First-principles data

orthorhombic MoFeGa6 [Pmn2_1, #31]
functional: r2SCAN
largest atomic moment: 1.89 μB
magnetisation: 0.00 T
size of the spin polarisation at Fermi level: 0.0 %
lead of parallel spins over the best other order: -5 meV per magnetic atom

YMgHg2 [Fm-3m]
functional: phonons alone in r2SCAN, at 300 K
mean free path of electrons at 300 K in r2SCAN: 13.9 nm

triclinic KNaBe2F6 [P-1, #2]
functional: r2SCAN+rVV10
lowest optical vibration at Γ: 49 cm⁻¹
highest vibration at Γ, with the longitudinal shift: 1018 cm⁻¹

trigonal TlLaCd3Se5 [P3m1, #156]
functional: evGW0
calculated band gap: 1.73 eV

hexagonal CaC6 [P6/mmm, #191]
functional: isotropic Eliashberg theory in PBEsol
superconducting temperature by isotropic Eliashberg theory: 14.7 K
experimental value: CaC6 (R-3m): superconducting temperature = 11.5 K (highest reported value)

cubic Au2S [Pn-3m, #224]
functional: r2SCAN
formation energy: -0.11 eV/atom

tetragonal RbLi2AcF6 [P4/mmm, #123]
functional: r2SCAN
formation energy: -3.67 eV/atom

monoclinic LaNbO4 [P2_1, #4]
functional: DD-r2SCANH with spin-orbit coupling
calculated band gap: 5.12 eV
experimental value: LaNbO4 (monoclinic fergusonite, C2/c): band gap = 4.35 eV (powder, UV-vis diffuse reflectance)